Calculated properties

formula, symmetry, case, method, result, measured
Nb3TiSe8, C2/m, -, rSCAN, DOS near EF (about ±0.4 eV) 0.611 states/eV per atom, -
HfZrN, Cmmm, -2% uniaxial strain along [010], optB86b-vdW, DOS near EF (about ±0.2 eV) 0.463 states/eV per atom, -
Ca3SiO, Imma, -, B3LYP, theoretical bandgap energy 0.99 eV, "band gap = 0.87 eV (powder, diffuse reflectance)"
HgGa2As2, "Cmmm, #65", -, DFT-r2SCAN, mean atomic volume 20.8 Å³ per atom, -